First-principles data

## HfVW [P3m1, trigonal]
MACE-MPA-0 (machine-learned potential) results
volume: 17 A^3/atom

## WRh4 [I4/mmm]
DFT-LDA results
volume: 14 A^3/atom

## LaZnAl2Si [Fmm2]
r²SCAN results
volume: 19 A^3/atom

## CoMn$_3$B$_2$ [Fmm2, orthorhombic]
GGA-PBEsol results
volume: 9 A^3/atom

## CaYAsS [R3m, rhombohedral]
r²SCAN results
volume: 24 A^3/atom

## Ba$_2$N$_2$H [C2/c, monoclinic]
BEEF-vdW results
volume: 22 A^3/atom

## Zr$_3$NbCN$_3$ [Amm2, orthorhombic]
r²SCAN results
volume: 12 A^3/atom

## InAgZn [P$\bar{6}$m2, hexagonal]
r²SCAN results
volume: 19 A^3/atom

## In3Al2P3As2 [R3m], at 1.5 GPa
PET-MAD-S 1.6 (machine-learned potential) results
volume: 24 A^3/atom

## MgTi$_2$W [P4/mmm, tetragonal]
optB88-vdW results
volume: 18 A^3/atom

## La$_3$Y$_3$Zn$_3$Al$_2$Ga [Imm2, orthorhombic]
HSE results
volume: 25 A^3/atom

## KHI2 [I4/mcm], +1.5% biaxial strain in the (001) plane
PET-OMat-S (machine-learned potential) results
volume: 38 A^3/atom

## NbTaSi$_2$C$_4$ [P3m1, trigonal]
HSEsol results
volume: 12 A^3/atom

## ZrNbCr$_4$ [F$\bar{4}$3m, cubic]
GGA-PBEsol results
volume: 14 A^3/atom

## Sr$_2$Fe$_2$OSe$_2$F$_2$ [I4/mmm, tetragonal]
GGA-PBEsol results
volume: 17 A^3/atom

## YPdP [P6$_3$/mmc, hexagonal], +2% (0001) biaxial strain
GGA-PBEsol results
volume: 19 A^3/atom

## Al3InAsBi3 [Pmm2]
GGA-PBEsol results
volume: 31 A^3/atom

## ZnMnF$_6$ [R$\bar{3}$, rhombohedral]
r2SCAN+rVV10 results
volume: 11 A^3/atom

## NbSi$_5$C$_4$Ge$_2$ [P3m1, trigonal]
r2SCAN-L results
volume: 14 A^3/atom

## vanadium aluminium carbide MAX phase [P6$_3$/mmc, hexagonal], -1% (11$\bar{2}$0) biaxial strain
HSE results
volume: 11 A^3/atom

## NbMo$_3$ [Immm, orthorhombic], pressurized to 8 GPa
BLYP results
volume: 16 A^3/atom

## SrRh$_3$Ga$_2$ [P6/mmm, hexagonal]
PET-OMat-S (machine-learned potential) results
volume: 18 A^3/atom

## GaAl$_2$BN$_4$ [I$\bar{4}$, tetragonal], pressurized to 9 GPa
r²SCAN results
volume: 9 A^3/atom

## BaMg$_2$PtAu [I4mm, tetragonal]
r2SCAN+SOC results
volume: 24 A^3/atom

## Sb3AlNAs3 [Cm]
r²SCAN results
remark: doubtful: it relaxed to a cell whose proportions differ from the given one's by over 8%
volume: 26 A^3/atom

## BaO [F-43m]
rigid-ion Morse (force field) results
volume: 29 A^3/atom

## AcAg2BS4 [I222], -2.4% uniaxial strain along [100]
PET-OMat-S (machine-learned potential) results
volume: 20 A^3/atom

## BeZn$_4$Se$_3$Te$_2$ [Imm2, orthorhombic]
GGA-PBEsol results
volume: 23 A^3/atom

## In3SbP2As2 [Amm2]
r²SCAN results
volume: 28 A^3/atom

## caesium niobate (CsNbO$_3$) [R3m, rhombohedral]
GGA-PBEsol results
volume: 15 A^3/atom
observed: CsNbO3 (P21/c): volume 18.67 Å³/atom (diffraction)

## Zn$_5$S$_2$Se$_3$ [Imm2, orthorhombic], uniaxially strained by +2.4% along [010]
GGA-PBEsol results
volume: 21 A^3/atom

## BaAl2O4 [P6322], -0.75% uniaxial strain along [1-100]
r2SCAN+rVV10 results
volume: 15 A^3/atom
observed: unstrained BaAl2O4 (P6322): volume 14.88 Å³/atom (diffraction)